We ran DFT (r2SCAN) on Li5Mn4Ni3Sn4 (P-43m) and found that its volume is 14.8 A^3/atom.
We ran DFT (r2SCAN) on ZrTiAs (I4/mmm) and found that its volume is 17.7 A^3/atom.
When Ca4Fe6O13 (I-43m) is calculated with r2SCAN+U, the volume is 16.2 A^3/atom.
When Mn2TlSbSe (I4mm) is calculated with DFT (r2SCAN), the volume is 26.7 A^3/atom.
We ran r2SCAN+rVV10 on LaRu2P2 (I4/mmm) and found that its volume is 17.6 A^3/atom.
When Ga4AlAs5 (I-4m2) is calculated with DFT (r2SCAN), the volume is 22.8 A^3/atom.
We ran DFT (r2SCAN) on YTl2 (I41/amd) and found that its volume is 26.8 A^3/atom.
As measured, Li2HfF6 (P-31m) has a volume of 11.06 Å³/atom (293 K, diffraction). We ran r2SCAN0 on lithium hexafluorohafnate (P-31m) and found that its volume is 10.7 A^3/atom.
We ran DFT (r2SCAN) on TlBa2O3Br (P-6m2) and found that its volume is 23.9 A^3/atom.
We ran r2SCAN+rVV10 on BaSc2ZrS6 (P312) and found that its volume is 26.8 A^3/atom.
Experimentally, RbClO3 (R3m) has a volume of 17.51 Å³/atom (diffraction). We ran DFT (r2SCAN) on rubidium chlorate (R3m) and found that its volume is 17.3 A^3/atom.
We ran DFT (PBE) on Ti3MoC2Se2 (P3m1) and found that its volume is 13.6 A^3/atom.